Calculated properties

* Cs3BiCl6 (Fm-3m): LDA volume 38 Å³ per atom [experiment: Cs3BiCl6 (C2/c): volume 36.04 Å³/atom (diffraction)]
* Li2SrTa2O7 (I4/mmm): PBE volume 12 Å³ per atom [experiment: volume 11.83 Å³/atom (diffraction)]
* Nb3RuCN2 (I4mm), at a pressure of 6 GPa: AM05 volume 11 Å³ per atom
* Ba2TiNbO6 (P4/mmm): PBEsol volume 13 Å³ per atom
* Sn2GeSe3 (P-3m1): r2SCAN volume 25 Å³ per atom
* ordered Cd0.5Hg0.5S0.5Se0.5 (P3m1): PET-OMAD-S (machine-learned potential) volume 27 Å³ per atom
* Hf4CN (I-4m2), (001) biaxial strain, ε = -2.25%: PBEsol volume 15 Å³ per atom
* Mo (Fm-3m): PBE volume 16 Å³ per atom [experiment: Mo (Im-3m): volume 15.59 Å³/atom (diffraction)]
* CO2 (Ima2), (010) biaxial strain, ε = +2%: PBE+D3(BJ) volume 9 Å³ per atom [experiment: unstrained CO2 (Pa-3): volume 14.82 Å³/atom (150 K, diffraction)]
* NiNbMo2 (Fm-3m): MACE-MPA-0 (machine-learned potential) volume 15 Å³ per atom
* SnSi4CGe4 (Cm), (001) biaxial strain, ε = +0.8%: r2SCAN volume 20 Å³ per atom
* CoNiGeSi (Pmc2_1): MACE-MPA-0 (machine-learned potential) volume 13 Å³ per atom
* kyanite (Al2SiO5) (P-1), +1.5% uniaxial strain along [001]: r2SCAN volume 9 Å³ per atom [experiment: unstrained Al2SiO5 (P-1): volume 9.13 Å³/atom (diffraction)]
* CoCuIn (P3m1): SevenNet-l3i5 (machine-learned potential) volume 15 Å³ per atom
* NbV2MoS6 (R3): r2SCAN (remark: doubtful: it relaxed to a cell whose proportions differ from the given one's by over 8%) volume 18 Å³ per atom
* K4ZnAsP (R3m), +3% uniaxial strain along [11-20]: r2SCAN volume 36 Å³ per atom
* CoCu (P63/mmc): PBEsol volume 11 Å³ per atom
* TaIrCo2 (P4/mmm), at a pressure of 5 GPa: PET-MAD-S 1.6 (machine-learned potential) volume 13 Å³ per atom
* RhAl3 (Pm-3m): PBE volume 15 Å³ per atom
* β-Sn3N4 (P63/m), -1.5% uniaxial strain along [0001]: SevenNet-l3i5+D3(BJ) (machine-learned potential) volume 17 Å³ per atom
* MoP (P-6m2), (0001) biaxial strain, ε = -0.5%: PBEsol volume 14 Å³ per atom [experiment: unstrained MoP (P-6m2): volume 14.35 Å³/atom (diffraction)]
* ScGaSb2 (R-3m): PBEsol volume 24 Å³ per atom
* Fe4Pt (R-3m): EAM (force field) volume 12 Å³ per atom
* ordered In0.25Ga0.75Sb (Amm2): PBE volume 32 Å³ per atom